Computed values

Task: estimate the r2SCAN+rVV10 result for SrMg2As2 in P-3m1.
Answer: calculated energy gap 1.7 eV

Task: estimate the G0W0 from r2SCAN result for orthorhombic Y₃SbO₇ in Cmcm, #63 (start: r²SCAN).
Answer: minimum direct gap from r²SCAN-based G₀W₀ 5.77 eV and lowest direct bandgap relative to the fundamental bandgap (one-shot GW from r2SCAN) 0.26 eV

Q: What does the study of a defect (r2SCAN, against HSE06's band edges) give for an interstitial Ag atom in monoclinic Y₂MoO₆ in C2/c, #15?
A: The mid-gap defect formation energy in the most favourable chemical-potential limit is 3.21 eV and the interstitial E_f at EF = Eg/2 (elemental chemical potential) is 3.21 eV.

Task: estimate the r2SCAN+rVV10 result for a cubic Li₂CuGe(331) slab in F4̄3m, #216.
Answer: surface energy per unit area 1.1 J/m²

Task: estimate the r2SCAN+rVV10 result for hexagonal Y₅Sb₃ in P6₃/mcm, #193 (remark: the magnetic order is undecided).
Answer: maximum on-site magnetic moment 0.26 μ_B, Js 0.07 T, abs((N_↑ − N_↓)/(N_↑ + N_↓)) at EF 14 % and energy by which FM order is favored over the best competing order 1 meV per magnetic atom

Task: estimate the r2SCAN result for Cu15Si4-type Li₁₅Ge₄.
Answer: heat of formation -0.4 eV per atom

Q: What does r2SCAN give for triclinic Hf₁₅MoO₃₂ in P1, #1?
A: The bulk modulus is 212 GPa.

Q: What does a fit to the RPA's screening (on r2SCAN's bands) give for tetragonal Ag₂MgGeTe₄ in I4̄2m, #121?
A: The inverse screening radius is 1.12 Å⁻¹.

Task: estimate the r2SCAN result for a hexagonal ordered Hf₀.₅Zr₀.₅(101̄2) slab in P6̄m2, #187.
Answer: surface energy per unit area 2.0 J/m²

Task: estimate the r2SCAN result for tetragonal PrZn₁₁ in I4₁/amd, #141.
Answer: heat of formation -0.3 eV per atom

Q: What does r2SCAN give for T2-MgAl₂C₂?
A: The heat of formation is -0.2 eV per atom.

Task: estimate the r2SCAN+rVV10 result for a tetragonal ScZn₂Ge(111) slab in P4/mmm, #123.
Answer: surface energy per unit area 1.4 J/m²

Q: What does r2SCAN+rVV10 give for tetragonal K₂BaSnTe₄ in I4̄2m, #121?
A: The cell volume per atom is 37 Å^3/atom.

Q: What does the study of a defect (r2SCAN, against HSE06's band edges) give for an interstitial H atom in rhombohedral Sr₃(BO₃)₂ (strontium orthoborate) in R3̄c, #167?
A: The mid-gap defect formation energy in the most favourable chemical-potential limit is 1.84 eV.

Q: What does r2SCAN give for hexagonal Hf₂S (dihafnium sulfide) in P6₃/mmc, #194?
A: The crystallographic density Dx is 11.15 g/cc, the energy above the convex hull of competing phases is -41 meV per atom, the cohesive energy is 6.44 eV per atom and the DOS at EF is 0.37 per eV per atom.
In the lab, it shows a density of 11 g/cm³ (x-ray).

Q: What does r2SCAN give for tetragonal ThMn₂Si₂ in I4/mmm, #139?
A: The surface energy of the most stable facet and termination is 1.26 J/m² and the Φ (lowest-energy face, lowest-energy termination) is 4.06 eV.

Task: estimate the r2SCAN result for a neutral missing Zn atom in tetragonal ordered ZnSe₀.₂S₀.₈ in I4̄m2, #119.
Answer: change in total supercell magnetisation on introducing a vacancy 0.00 μ_B

Task: estimate the r2SCAN result for trigonal Li₃Mg₄Al₂ in P3̄m1, #164.
Answer: heat of formation -0.1 eV per atom

Q: What does r2SCAN give for interstitial Co in Fe7Ni3 in C2/m (remark: with one Fe atom pushed out of its site)?
A: The change in cell volume induced by one extra cobalt atom is 18.4 Å³.

Q: What does r2SCAN give for Rh2HfSn in I4/mmm?
A: The shear modulus G is 73 GPa and the E is 195 GPa.

Task: estimate the r2SCAN result for the (310) surface of Y2MgNi2 in P4/mbm (no spin).
Answer: vacuum work function 3.4 eV

Q: What does rev-vdW-DF2 give for rhombohedral InSbTe₃ in R3m, #160?
A: The cell volume per atom is 32 Å^3/atom.

Task: estimate the r2SCAN result for chalcopyrite copper gallium sulfide.
Answer: ε∞ (r2SCAN) 7.28
In the lab, CuGaS2 (I-42d) shows an electronic permittivity of 6.15 (298 K).

Q: What does r2SCAN+rVV10 give for Sc2ZnN in Cmcm?
A: The heat of formation is -1.3 eV per atom.

Q: What does r2SCAN give for the (201) surface of Nb3Si2 in P4/mbm?
A: The vacuum work function is 4.5 eV.

Task: estimate the r2SCAN result for orthorhombic ordered CdTe₀.₂₅Se₀.₇₅ in Pmm2, #25.
Answer: ε∞ (r2SCAN) 6.85

Q: What does HSE06 give for Ca3GeO in Pnma?
A: The calculated energy gap is 0.6 eV.
In the lab, Ca3GeO (Imma) shows an optical gap of 0.8 eV (from a Tauc plot for a direct gap, at room temperature, by diffuse reflectance, on a pressed powder).

Task: estimate the r2SCAN result for triclinic Pm₁₆TeSe₇O₄₈ in P1̄, #2.
Answer: heat of formation -2.5 eV per atom

Task: estimate the r2SCAN result for monoclinic Al₂S₃ (aluminum sulfide) in Cc, #9.
Answer: cell volume per atom 22 Å^3/atom

Q: What does r2SCAN+rVV10 give for a tetragonal Ag₃BiSe₄(211) slab in I4̄2m, #121?
A: The surface energy per unit area is 0.3 J/m².

Q: What does r2SCANh give for orthorhombic Mg₂WO₅ in Cmcm, #63?
A: The calculated minimum direct energy gap is 4.08 eV, the calculated Eg^SOC is 3.69 eV, the crystallographic density Dx is 5.46 g/cc and the energy above the convex hull of competing phases is 75 meV per atom.
Experiment gives Mg2WO5 (monoclinic) a density of 5.6 g/cm³.

Task: estimate the HSEsol result for cubic NaGe₂₆Te₂₇ in Fm3̄m, #225.
Answer: cell volume per atom 26 Å^3/atom